Simulation summary

1. Sn3Si11C2 in P3m1, Ge substitutional on Sn (site 1 of 3), on 1 of 9 sublattice sites: HSE06 electronic DOS in a window of about ±0.4 eV centered on the Fermi energy 0.053 states/eV per atom
2. Ru2IrCo4 in R3m: PBEsol formation energy 0.15 eV per atom
3. PdAu2 in R-3m: MS-PBEl (remark: doubtful: it includes the strain energy of another functional's geometry) formation energy -0.04 eV per atom
4. Zn3Al2Sn3N8 in Pm, neutral N vacancy (site 3 of 8), 32-atom cell, from the pure elements: HSE06 (remark: doubtful: it includes the strain energy of another functional's geometry) defect formation enthalpy ΔHf 2.12 eV
5. C11b Cr2Al in I4/mmm, Rh substituting for Cr, 1 in 18: PBEsol+DMFT long-time d-shell moment in the paramagnet (maximum over sites) 0.282 Bohr magnetons, largest instantaneous d-shell magnetic moment 1.989 Bohr magnetons
6. Cd7HgS4Se4 in P1, neutral vacant Cd site (site 2 of 7), 32 atoms per supercell: r²SCAN mean radial displacement of the defect's first coordination shell (positive outward) -0.103 angstrom, maximum host-atom displacement 0.184 angstrom
7. CsSrBr3 in R-3, neutral vacant Br site, 30 atoms per supercell: PBEsol total spin moment per cell 1 Bohr magnetons, largest single-site spin moment (m_max) 0.040 Bohr magnetons
8. SrCaRhGa, (11-20)-oriented film, slab thickness of about 11 Å, indexed in the ordered cell, Ga atoms nearest the surface replaced with Al: PBEsol average nearest-neighbor distance 2.699 angstrom, height difference Δz between the highest and lowest atoms 8.659 angstrom, nearest-neighbour distance from a substitution site to the rest of the slab 2.393 angstrom
9. In7NP6 in Cm, Si substitutional on P (site 3 of 3), on 1 of 12 sublattice sites: r²SCAN cell parameter a 7.076 angstrom, unit-cell parameter b 28.88 angstrom, c-axis length 4.049 angstrom, mean distance between the dopant and its 4 nearest neighbours 2.578 angstrom, relative change in volume per atom 0.562 %
10. Mn4ZnN3 in P63/mmc, Al substituting for Zn, 16.7% Al: r²SCAN electronic DOS in a window of about ±0.4 eV centered on the Fermi energy 0.519 states/eV per atom, spin polarisation near the Fermi level 21.77 %, total spin moment per cell 65.76 Bohr magnetons, largest single-site spin moment (m_max) 3.050 Bohr magnetons
11. CdZn7Se2Te6 in Pmm2, neutral Zn vacancy (site 5 of 5), 32-atom cell, from the pure elements: r2SCAN+D3(BJ) defect formation enthalpy ΔHf 2.73 eV
12. GeBi4Te7 in P-3m1, Mg substitutional on Bi (site 1 of 2), on 1 of 12 sublattice sites: HSE06 (remark: doubtful: the k-mesh, or the interpolation on it, may be too coarse) calculated max. energy gap near EF 0.929 eV; vs experimental value: undoped GeBi4Te7 (P-3m1): band gap 0.21 eV (powder, temperature dependence of resistivity in the intrinsic region)
13. (110) half-Heusler NaCdAs surface, 13.8 Å thick film: HISS calculated lowest direct bandgap 0.891 eV
14. cotunnite PbCl2 in Pnma, (100) surface, 7.7 Å film: TPSS ionisation energy 6.65 eV
15. SrRuRhP2 in I-4m2, (100) surface, 3.9 Å film: HSE06 (remark: doubtful) electronic DOS in a window of about ±0.2 eV centered on the Fermi energy 0.454 states/eV per atom
16. As2O3 in C2, Sn substituting for As, 1 in 12: r2SCAN+D3(BJ) cell parameter a 8.462 angstrom, unit-cell parameter b 4.556 angstrom, c-axis length 5.166 angstrom, mean distance between the dopant and its 3 nearest neighbours 1.999 angstrom, relative change in volume per atom 1.445 %